Computed values

Calculations on Mg₄PdAg₂ (#166) with HISS yield a density of states within about 0.2 eV of the Fermi level of 0.306 states/eV per atom. Calculations on Pb4Ge7C5 (Pm) with HSE06 yield a density of states within about 0.4 eV of the Fermi level of 0.198 states/eV per atom. With rev-vdW-DF2, we obtain for AlPGeS (#156) (on the lattice of AlPSiS) a calculated smallest direct gap of 1.903 eV. With PET-OMAD-S (machine-learned potential), we obtain for Ir7Hg (Fm-3m) a longitudinal speed of sound in a polycrystal of 4.958 km/s, a transverse speed of sound in a polycrystal of 2.828 km/s and an elastic Debye temperature of 382.2 K. With evGW@r2SCAN, we obtain for Mg3PbZn2S6 (P1) a calculated band gap of 3.23 eV. Calculations on HgIn2S4 (I-4) with SevenNet-0+D3(BJ) (machine-learned potential) yield a volume of 25.5 Å³/atom. Measurements on HgIn2S4 (Fd-3m) find a volume of 22.57 Å³/atom (diffraction). Calculations on InS (#58) (+3% shear strain between [010] and [001]) with r2SCAN yield a calculated smallest direct gap of 2.116 eV. In experiments on unstrained InS (orthorhombic, Pnnm), the smallest direct gap is 2.58 eV (single crystal, 10 K, optical absorption). Calculations on KAuTeSe₂ (#15) with PBEsol yield a volume of 28.7 Å³/atom. With PBEsol+DMFT, we obtain for Ta₄Ru₃Co (#139) a largest lasting moment of a d shell in the paramagnet of 0.860 μB, a largest instantaneous moment of a d shell of 1.593 μB and a mass enhancement of the quasiparticles of 1.540. Calculations on Mg₆TiO₈ (#225) with LDA yield a volume of 9.7 Å³/atom. Calculations on IrCu₁₁ (#12) with BLYP yield a volume of 12.7 Å³/atom. Calculations on MnFe4Pd2Ni (P4/mmm) with PBEsol yield a volume of 12.4 Å³/atom. With r2SCAN, we obtain for In₄AlP₂Sb₃ (#44) (on the lattice of In4AlAs2Sb3) a shear modulus (Hill average) of 27.29 GPa, a Young's modulus (Hill average) of 68.11 GPa, a Poisson's ratio (Hill average) of 0.248, a longitudinal speed of sound in a polycrystal of 4.090 km/s and a transverse speed of sound in a polycrystal of 2.368 km/s. Calculations on AgPS (#62) (+4.5% shear strain between [010] and [100]) with PBEsol yield a density of states within about 0.4 eV of the Fermi level of 0.069 states/eV per atom, an energy relative to the unstrained cell of 0.898 meV/atom and a shear stress of 0.323 GPa. Calculations on TiNb₃C₄ (#25) with r2SCAN yield a volume of 12.1 Å³/atom. Calculations on ScRu₂As₂ (#139) (on the lattice of ScRu2P2) with r2SCAN yield a calculated band gap of 0.00 eV. With PBEsol, we obtain for CaLi₂SiTe₄ (#121) an elastic constant C13 of 22.00 GPa, an elastic constant C33 of 40.99 GPa, an elastic constant C44 of 12.04 GPa, a Poisson's ratio (Hill average) of 0.343, a longitudinal speed of sound in a polycrystal of 3.082 km/s and a transverse speed of sound in a polycrystal of 1.505 km/s. With PET-OMat-S (machine-learned potential), we obtain for Np₂Te₅ (#137) a volume of 29.6 Å³/atom. With SevenNet-0 (machine-learned potential), we obtain for ZrRuFeGe (#216) a formation energy of -0.42 eV/atom. Calculations on CoNi (#51) (at 5 GPa) with MACE-MPA-0 (machine-learned potential) yield a volume of 10.7 Å³/atom. Calculations on Co₃Pt₇ (#12) with MACE-MPA-0 (machine-learned potential) yield a bulk modulus of 251 GPa. With SevenNet-l3i5 (machine-learned potential), we obtain for Cs₂CaSnO₄ (#10) a shear modulus (Hill average) of 36.71 GPa, a Young's modulus (Hill average) of 93.95 GPa, a Poisson's ratio (Hill average) of 0.280, a longitudinal speed of sound in a polycrystal of 4.624 km/s, a transverse speed of sound in a polycrystal of 2.557 km/s and an elastic Debye temperature of 323.3 K. With r2SCAN, we obtain for Y₈Te₃ (#166) a density of 5.089 g/cm³, a mean distance to the nearest neighbour of 3.255 Å, a lattice constant a of 3.965 Å, a lattice constant c of 78.66 Å and a mean distance from the Te site to its 6 nearest neighbours of 3.061 Å. With PBEsol, we obtain for Rb₂Ag₂HfO₄ (#21) a formation energy of -1.48 eV/atom. Calculations on HfNbCoSi₂ (#12) with HSE06 yield a volume of 14.6 Å³/atom. Calculations on Na₃PO₄ (#121) (on the lattice of Ag3PO4) with AM05 yield a hole mass (harmonic mean over directions) of 4.934 m_e. Calculations on Ba₂Ni₃O₈ (#12) with r2SCAN (remark: doubtful) yield a hole mass (harmonic mean over directions) of 3.776 m_e. With HSE06, we obtain for Föppl-structure LiO (started as P63/mmc) (remark: doubtful: it includes the strain energy of another functional's geometry) a formation energy of -1.47 eV/atom. Measurements on LiO (P63/mmc) find a formation enthalpy of -151.7 kcal/mol for Li2O2 (298 K). Calculations on La6Pt2Au (P-31m) with PBEsol yield a volume of 33.5 Å³/atom. With AM05, we obtain for PbHg₂S₃ (#156) (on the lattice of PbCd2S3) a calculated smallest direct gap of 0.790 eV. With PET-OMat-S (machine-learned potential), we obtain for TiV₄W (#216) a longitudinal speed of sound in a polycrystal of 5.390 km/s, a transverse speed of sound in a polycrystal of 2.353 km/s and an elastic Debye temperature of 324.4 K. Calculations on C₁₁H₂₀N₂Te₃ (#1) with rVV10 (remark: doubtful) yield an electron effective mass of 3.47 m_e.